DFT results

Crystal  Space group  System  lab value  Method  Remark  Result
Cd2GeSiO6  P21/c  -  -  DFT (r2SCAN)  -  average electron effective mass 0.25 mₑ
tetragonal AlIn2Ga5As8  I-4m2, tetragonal  -  -  DFT-PBEsol  -  crystal density 5.213 g cm⁻³; mean distance to the closest neighbouring atom 2.482 Å; lattice constant a 8.152 Å; c 11.55 Å; mean nearest-neighbour (NN) distance of gallium for a coordination number of 4 2.467 Å; mean nearest-neighbour (NN) distance of aluminum for a coordination number of 4 2.466 Å
B11 ZrAg  P4/nmm, tetragonal  (110)-oriented surface, 4.9 Å slab  -  DFT-PBEsol  -  work function Φ 4.11 eV
WMo5  C2/m  (100) surface, 11.5 Å film  -  rev-vdW-DF2  -  density of electronic states g(E) within roughly 0.2 eV on either side of the Fermi level 0.764 states/eV per atom
zincblende Si0.5Ge0.5  -  (110)-oriented surface, 4.0-Å-thick slab passivated with hydrogen  -  DFT-PBE  -  film thickness t between the outermost non-hydrogen atom centers 1.919 Å; shortest distance between non-H atoms 2.397 Å
trigonal ordered Sn0.25Ge0.75  P3m1, trigonal  P_Ge (site 3 of 9), 1 out of 27  -  DFT-PBEsol  -  lattice constant a 4.153 Å; c 20.58 Å; avg. dopant–NN distance (4 neighbors) 2.456 Å; change in cell volume per atom -0.228 %
Ti2GeSi3  C2221  (110) surface, 6.0 Å film  -  DFT-PBE  -  work function Φ 4.50 eV
monoclinic BaNCSCl  P2_1/m, monoclinic  (010)-oriented surface, 9.1 Å slab  -  DFT-PBEsol  -  CBM depth below vacuum 1.76 eV
tetragonal Zr2GeSiO8  I-4, tetragonal  -  -  HSE03  -  theoretical maximum bandgap in the neighbourhood of the Fermi energy 5.457 eV; theoretical HOMO-LUMO gap 5.457 eV
monoclinic Si4N4SO  Cm, monoclinic  neutral V_Si (4-fold site), calculated in a cell of 30 atoms  -  PBEsol+D3(BJ)  doubtful  total spin moment per cell 4 Bohr magnetons
alpha-HGaO2  Pnma, orthorhombic  -  a = 9.782, b = 2.971, c = 4.519 Å (303 K, diffraction, on the paper's own axes)  DFT-PBEsol  -  lattice constant a 9.809 Å; lattice parameter b 2.975 Å; c 4.466 Å
orthorhombic Ni3Fe  Pmmn, orthorhombic  (100)-oriented surface, 4.0 Å slab  -  DFT-PBEsol  -  mean distance to the closest neighbouring atom 2.390 Å; extent of the slab's atomic coordinates along the surface normal 1.948 Å; separation of the closest pair of atoms 2.385 Å